{"formula": "SnPbSSe(112̄0) slab", "sg": "R3m", "case": "8.4 Å thick film", "xc": "WC", "computed bandgap energy [eV]": 1.0}
{"formula": "CdI2-type PtO₂", "case": "2D sheet, 2 ML", "experiment": "PtO2 (P-3m1): band gap 1.8 eV (nanostructure, quoted from Jin et al.)", "xc": "HSE06@PBE", "computed bandgap energy [eV]": 3.0}
{"formula": "ZrHf₂CN₂(001) slab", "sg": "I4/mmm", "case": "13.9 Å thick film", "xc": "DFT (PBE)", "computed bandgap energy [eV]": 0.0}
{"formula": "B2 HgLi(110) slab", "case": "6.9 Å thick film", "xc": "DFT-LDA", "computed bandgap energy [eV]": 0.0}
{"formula": "Fe6AlInC2", "sg": "Fm-3m", "xc": "DFT (PBEsol)", "computed bandgap energy [eV]": 0.0}
{"formula": "rock-salt CsCl(001) slab", "sg": "Fm3̄m", "case": "10.3 Å thick film", "experiment": "bulk CsCl (Pm-3m): band gap 8.3 eV", "xc": "HSE06@PBE", "computed bandgap energy [eV]": 5.9}
{"formula": "antifluorite Li₂S(111) slab", "case": "6.6 Å thick film", "xc": "HSE06@PBE", "computed bandgap energy [eV]": 4.3}
{"formula": "SbVC₂", "sg": "R3m", "case": "2D sheet, 1-layer-thick film", "xc": "DFT (PBE)", "computed bandgap energy [eV]": 0.6}